First-principles data

r2SCAN+rVV10 run on GaSb₃Se₆ (space group P2₁/m, No. 11) finished: mean atomic volume = 27 A^3/atom
r²SCAN run on ErCr4Al8 (space group I4/mmm) finished: mean atomic volume = 16 A^3/atom
HSEsol run on AgCu2SbTe4 (space group I-42m) finished: mean atomic volume = 29 A^3/atom
r²SCAN run on SrGeSe₂ (space group P2₁/c, No. 14) finished: mean atomic volume = 29 A^3/atom
r²SCAN run on alpha-Ta₃P finished: mean atomic volume = 16 A^3/atom; vs measured: volume = 16.15 Å³/atom (diffraction)
r²SCAN run on Ba2Sr3Pd (space group Immm) finished: mean atomic volume = 51 A^3/atom
r²SCAN run on Cu₂TeBr (space group I4̄2d, No. 122) finished: mean atomic volume = 24 A^3/atom
r²SCAN run on LaCdO (space group P4/nmm, No. 129) finished: mean atomic volume = 24 A^3/atom